Within PBE+rVV10L, HfTi (space group Cmmm, orthorhombic) is found to have a volume of 20 Å³ per atom.

MgZnO2 (space group P3m1, trigonal) (at 5 GPa) was studied in DFT-PBE, where its volume equals 12 Å³ per atom.

When unstrained Nb3Os (Pm-3n) is measured, the volume is 16.79 Å³/atom (diffraction). A15 Nb3Os (+2% uniaxial strain along [001]) was studied in SevenNet-l3i5 (machine-learned potential), where its volume equals 17 Å³ per atom.

Measurements on ZrO2 (P42/nmc) find a volume of 11.16 Å³/atom (diffraction). Within CHGNet 0.3.0 (machine-learned potential), tetragonal zirconia is found to have a volume of 12 Å³ per atom.

BaRu2Sb2S (space group P4/mmm, tetragonal) was studied in PET-OMat-S (machine-learned potential), where its volume equals 23 Å³ per atom.

In4GaPAs4 (space group R3m, rhombohedral) (+2.4% uniaxial strain along [0001]) was studied in PET-OMat-S (machine-learned potential), where its volume equals 28 Å³ per atom.

Ni6GeSi (space group P4/mmm, tetragonal) (-3% biaxial strain in the (001) plane) was studied in PET-OMAD-S (machine-learned potential), where its volume equals 10 Å³ per atom.

monoclinic InSe (space group C2/m) (at 0.5 GPa) was studied in PBEsol+D3 (remark: doubtful: this method may have relaxed the cell to another structure than the given one), where its volume equals 24 Å³ per atom.

GaB3P4 (space group P-43m, cubic) was studied in PBE+D3(BJ), where its volume equals 14 Å³ per atom.

Within RPBE, MoFeGa (space group I4mm, tetragonal) (remark: doubtful) is found to have a volume of 14 Å³ per atom.

PZT 50/50 (Pb2ZrTiO6) (space group Fm-3m, cubic) (at 2.5 GPa) was studied in DFT-r2SCAN, where its volume equals 13 Å³ per atom.

When Al (Fm-3m) is measured, the volume is 16.60 Å³/atom (diffraction). Within PET-OMAD-S (machine-learned potential), dhcp aluminum is found to have a volume of 16 Å³ per atom.